Crystal	Symmetry	System	Method	Average volume per atom [Å3/atom]	expt.
ordered Sn₀.₅Ge₀.₅Te₀.₅Se₀.₅	Pm	-	rev-vdW-DF2	27.9	-
ScSrSi₄	I4̄m2	-	SevenNet-l3i5 (machine-learned potential)	20.4	-
ordered Cd₀.₅Hg₀.₅S₀.₅Te₀.₅	Pmm2	-	PET-OMat-S (machine-learned potential)	31.4	-
ordered In₀.₅Al₀.₂₅Ga₀.₂₅Sb₀.₅As₀.₅	Pc	2/2 superlattice	GGA-PBEsol	28.6	-
Mg3Zn3SSe5	Cm	1 + 1 superlattice	r²SCAN	23.8	-
Ga₄PAsBiSb	Cm	2/2 superlattice	r²SCAN	25.8	-
Mo₂W	Fmmm	-	EAM (force field)	15.8	-
WVO4	Pnc2	-	r²SCAN	10.8	-
NbMoNi6	Pmm2	1 + 1 superlattice	GGA-PBE	12.1	-
ordered NaTa₀.₅Nb₀.₅O₃	R3	-	GGA-PBEsol	11.9	-
ordered Cd₂Mg₀.₅Zn₀.₅N₂	P4/mmm	1/1 superlattice	SevenNet-l3i5 (machine-learned potential)	15.5	-
SnSi₂Ge₃	Imm2	-	GFN1-xTB (tight binding)	24.4	-
ordered In₀.₅Al₀.₂₅Ga₀.₂₅As	Pm	3/3 superlattice	GGA-PBEsol	25.3	-
ZrTaGe2Si2	C2	1 + 1 superlattice	GGA-PBE	16.4	-
BeBrCl	Ima2	1/1 superlattice	DFT-LDA	22.3	-
hexagonal InGaO₃	P6₃/mmc	-	SevenNet-l3i5+D3(BJ) (machine-learned potential)	11.8	volume 11.42 Å³/atom (diffraction)